* wurtzite ZnO (P63mc), +2.4% uniaxial strain along [0001]: CHGNet 0.3.0 (machine-learned potential) cell volume per atom 12.5 Å³/atom; vs expt.: unstrained ZnO (P63mc): volume = 11.90 Å³/atom (293 K, diffraction)